Within GGA-PBEsol, Al2CF2 (P-3m1) is found to have a computed smallest valence-to-conduction band gap at the same k-point of 0.945 eV. Al2InN4Sc (R-3m) (under 7.5 GPa) was studied in DD-RSH-CAM, where its computed smallest valence-to-conduction band gap at the same k-point equals 4.086 eV. InAl3P2As2 (Pmm2) was studied in HSE, where its computed smallest valence-to-conduction band gap at the same k-point equals 2.067 eV. Within Hartree-Fock, MgZn3Se4 (P-43m) is found to have a computed smallest valence-to-conduction band gap at the same k-point of 9.106 eV. cesium bismuth bromide (Cs3Bi2Br9) (P-3m1) was studied in evGW0@r²SCAN, where its computed smallest valence-to-conduction band gap at the same k-point equals 4.361 eV. Experiment gives it a band gap of 2.5 eV. STeW (R3m) (+2% (0001) biaxial strain) was studied in HISS, where its computed smallest valence-to-conduction band gap at the same k-point equals 1.803 eV. AgPS (Pnma) was studied in HSE, where its computed smallest valence-to-conduction band gap at the same k-point equals 0.982 eV. I6Li2Ti (R-3) was studied in rev-vdW-DF2, where its computed smallest valence-to-conduction band gap at the same k-point equals 0.854 eV. Within PBE0@PBE, zinc-blende AlAs (F-43m) (at 4.5 GPa) is found to have a computed smallest valence-to-conduction band gap at the same k-point of 3.935 eV. In the lab, AlAs (F-43m) at ambient pressure shows a smallest direct gap of 3.0 eV (298 K). Within rVV10, S2Se4Sn2Zr (P3m1) (under uniaxial strain of -2.4% in the [0001] direction) is found to have a computed smallest valence-to-conduction band gap at the same k-point of 0.810 eV. Al5As4In2P3 (R3m) (under uniaxial strain of -1.5% in the [0001] direction) was studied in MGGAC, where its computed smallest valence-to-conduction band gap at the same k-point equals 2.785 eV. indium tantalate (InTaO4) (F-43m) was studied in HSE, where its computed smallest valence-to-conduction band gap at the same k-point equals 5.779 eV. Cl4CsMgRb (I4mm) was studied in r²SCAN, where its computed smallest valence-to-conduction band gap at the same k-point equals 5.811 eV. Within optB88-vdW, K2Li2SSe (P4mm) is found to have a computed smallest valence-to-conduction band gap at the same k-point of 2.874 eV. CdPb3S5Sn (R3m) (under uniaxial strain of +1% in the [0001] direction, other dimensions fixed) was studied in HSE, where its computed smallest valence-to-conduction band gap at the same k-point equals 0.823 eV, its E(ε) − E(0) equals 0.698 meV atom⁻¹ and its uniaxial stress σ (positive in tension) equals 0.907 GPa. cubic calcium zirconate was studied in GGA-PBEsol, where its computed smallest valence-to-conduction band gap at the same k-point equals 3.568 eV. Within TASK, wurtzite ZnO (P63mc) (-1% biaxial strain in the (10-10) plane) is found to have a computed smallest valence-to-conduction band gap at the same k-point of 2.042 eV. When unstrained ZnO (wurtzite, P63mc) is measured, the band gap is 3.37 eV. Within r²SCAN, Mg2Zn2SSe3 (P3m1) (-1% uniaxial strain along [11-20]) is found to have a computed smallest valence-to-conduction band gap at the same k-point of 2.135 eV. Within rSCAN, C3HfZr2 (P3m1) (under biaxial strain of +1.6% in the (0001) plane, other dimensions fixed) is found to have a computed smallest valence-to-conduction band gap at the same k-point of 0.609 eV. Within HSEsol, AsBiSr2Zn (Cmc21) is found to have a computed smallest valence-to-conduction band gap at the same k-point of 0.848 eV and a hole effective mass m_h* harmonically averaged over directions of 0.144 m_0. Al2BInN4 (P-42m) was studied in PBEsol+D3(BJ), where its computed smallest valence-to-conduction band gap at the same k-point equals 2.158 eV. CGe3Si6 (Cm) (under uniaxial strain of +3% in the [001] direction, other dimensions fixed) was studied in BEEF-vdW, where its computed smallest valence-to-conduction band gap at the same k-point equals 0.440 eV. BaCu2F2S2Sr (P4mm) was studied in DD-r²SCANH, where its computed smallest valence-to-conduction band gap at the same k-point equals 3.483 eV. CdCsLiTe2 (I-4m2) was studied in RS-DDH, where its computed smallest valence-to-conduction band gap at the same k-point equals 2.541 eV. AlN (F-43m) (+3% biaxial strain in the (001) plane, other dimensions held) was studied in DSH, where its computed smallest valence-to-conduction band gap at the same k-point equals 5.525 eV. Measurements on AlN (F-43m) find a smallest direct gap of 5.93 eV (film, spectroscopic ellipsometry). Within B3LYP, GeMgRb2Te4 (I-42m) (-0.8% (100) biaxial strain) is found to have a computed smallest valence-to-conduction band gap at the same k-point of 2.111 eV. AlB4N4P (R3m) was studied in HISS, where its computed smallest valence-to-conduction band gap at the same k-point equals 3.053 eV. Within HISS, silicon disulfide (SiS2) (Pna21) (under biaxial strain of +1.5% in the (001) plane, other dimensions fixed) is found to have a computed smallest valence-to-conduction band gap at the same k-point of 4.931 eV, an E(ε) − E(0) of 2.189 meV atom⁻¹ and an average in-plane normal stress (+ tensile, − compressive) of 1.022 GPa. Within HSE, AlBiCd2O6 (R3) (lattice parameters set to Mg2AlBiO6 values) is found to have a computed smallest valence-to-conduction band gap at the same k-point of 2.651 eV. AgGaSe3Zn (Cm) was studied in OFR2, where its computed smallest valence-to-conduction band gap at the same k-point equals 0.308 eV. Within DD-RSH-CAM, HfSSe (Pnma) is found to have a computed smallest valence-to-conduction band gap at the same k-point of 1.548 eV. Within HSE, Cd2MgS4Zn (Pmm2) is found to have a computed smallest valence-to-conduction band gap at the same k-point of 2.830 eV.